Calculated properties

## ScAlN2 (P3m1)
PBE results
theoretical lowest direct band-gap energy E_dir: 3.099 eV

## Na₂ClF (P4/mmm, No. 123)
r2SCAN results
theoretical lowest direct band-gap energy E_dir: 6.132 eV

## ferroelectric orthorhombic ZrO₂, -1% equibiaxial strain in (001)
r2SCAN+rVV10 results
theoretical lowest direct band-gap energy E_dir: 4.467 eV
measured: unstrained ZrO2 (monoclinic, P21/c): smallest direct gap = 5.3 eV (electron energy loss spectroscopy)

## RuO4 (P-43n), at 0.5 GPa
HSE06@PBE results
theoretical lowest direct band-gap energy E_dir: 3.667 eV

## In₂GaP₃ (I-4m2, No. 119), -1% equibiaxial strain in (001)
HSE06@PBE results
theoretical lowest direct band-gap energy E_dir: 1.614 eV

## CaPbPt₃O₈ (R3m, No. 160)
revTPSS results
theoretical lowest direct band-gap energy E_dir: 0.834 eV

## Ga₂AlPAs₂ (Cm, No. 8), +2% equibiaxial strain in (001)
SCAN results
theoretical lowest direct band-gap energy E_dir: 1.425 eV

## In₄PAs₃ (Amm2, No. 38)
rSCAN results
remark: doubtful: the gap is so narrow that the bands may be crossed or inverted
theoretical lowest direct band-gap energy E_dir: 0.020 eV

## AlCl3 (C2/m), -1.2% biaxial strain in the (001) plane
HSE06@PBE results
theoretical lowest direct band-gap energy E_dir: 6.672 eV

## TaSbO₅ (Cmmm, No. 65), under 20 GPa
HSE06@PBE results
theoretical lowest direct band-gap energy E_dir: 2.798 eV

## InAlSbAs (Pmm2)
HSE06@PBE results
theoretical lowest direct band-gap energy E_dir: 0.776 eV

## Rb2TeO3 (C2/m), -1% biaxial strain in the (010) plane
HSE06@PBE results
theoretical lowest direct band-gap energy E_dir: 4.971 eV

## Ge₄Si₃ (R3m, No. 160)
HSE06 results
theoretical lowest direct band-gap energy E_dir: 1.439 eV

## Mg₂ZnO₃ (P-6m2, No. 187)
PBE0@PBE results
theoretical lowest direct band-gap energy E_dir: 4.990 eV

## Ba₃ZrTi₂O₉ (Pmm2, No. 25), [010]–[100] shear strain: +3.38%
HSEsol results
remark: doubtful: the cell may not be fully relaxed
theoretical lowest direct band-gap energy E_dir: 3.901 eV

## Ta₂O₅ (Pmm2, No. 25)
HSE06@PBE results
theoretical lowest direct band-gap energy E_dir: 4.416 eV
measured: Ta2O5 (Amm2): band gap = 4.0 eV (powder, diffuse reflectance)

## KMnSb (P4/nmm)
r2SCAN results
theoretical lowest direct band-gap energy E_dir: 1.277 eV

## LaZnSbO (P4/nmm, No. 129)
r2SCAN0 results
theoretical lowest direct band-gap energy E_dir: 1.583 eV

## SnGeSe₂ (Pmn2₁, No. 31)
HSE06@PBE results
theoretical lowest direct band-gap energy E_dir: 1.260 eV

## In₂PAs (P3m1, No. 156)
HSE06 results
theoretical lowest direct band-gap energy E_dir: 0.430 eV

## Na₂PdC₂ (P-3m1, No. 164), under 2.5 GPa
r2SCAN results
theoretical lowest direct band-gap energy E_dir: 1.063 eV
measured: Na2PdC2 (P-3m1) at ambient pressure: smallest direct gap = 2.09 eV (powder, diffuse reflectance)

## TiSiC₂ (P3m1, No. 156), +2% equibiaxial strain in (0001)
LDA results
theoretical lowest direct band-gap energy E_dir: 1.332 eV

## YInGa₂O₆ (Cm, No. 8)
RPBE results
theoretical lowest direct band-gap energy E_dir: 2.088 eV

## Sn₆SSe₃Te₂ (Pm, No. 6), with the lattice vectors of Pb₆SSe₃Te₂
HSE06@PBE results
theoretical lowest direct band-gap energy E_dir: 0.435 eV

## Sc₃InN₄ (R-3m, No. 166)
PBE results
theoretical lowest direct band-gap energy E_dir: 1.660 eV

## cubic K₃Sb (Fm-3m, No. 225), under 1 GPa
r2SCAN results
theoretical lowest direct band-gap energy E_dir: 1.582 eV
measured: K3Sb (cubic, Fm-3m): band gap = 1.4 eV (p-type photocathode)

## cristobalite-like BPO₄, uniaxially strained by -1.5% along [110], zero transverse strain
r2SCAN results
theoretical lowest direct band-gap energy E_dir: 8.565 eV

## r-BN (R3m, No. 160)
GW (G₀W₀@PBE) results
theoretical lowest direct band-gap energy E_dir: 6.369 eV
measured: BN (hexagonal (layered), P63/mmc): smallest direct gap = 6.42 eV (film, 300 K, photocurrent excitation spectroscopy)

## anti-Ruddlesden–Popper Ca₄As₂O
HSE06@PBE results
theoretical lowest direct band-gap energy E_dir: 2.373 eV

## SrSc₂TiO₆ (R32, No. 155)
HSE06 results
theoretical lowest direct band-gap energy E_dir: 3.687 eV

## Hf2SnSiO8 (I-4m2)
HSE06 results
theoretical lowest direct band-gap energy E_dir: 5.315 eV

## Sb2S3, sheet, +4.8% uniaxial strain along a shortest lattice vector, other dimensions held
HSE06@PBE results
theoretical lowest direct band-gap energy E_dir: 1.338 eV